[PBE+U] FeCrO3 (R3c): computed Eg (direct) = 1.96 eV; vs experiment: FeCrO3 (alloy, R-3c): band gap = 1.67 eV (diffuse reflectance at room temperature)
[PBEsol] Ta2Ni9Be (P-3m1): formation energy = -0.3 eV per atom
[r2SCAN] TmCd3 (Cmcm), no spin: density = 9.28 g/cm³, electronic DOS g(EF) = 0.382 per eV per atom
[HSE06] Cd(OH)2 (cadmium hydroxide) (Imm2): computed energy band gap = 2.9 eV; vs experiment: Cd(OH)2 (P-3m1): band gap = 4.45 eV (nanostructure, 40 nm, optical absorption)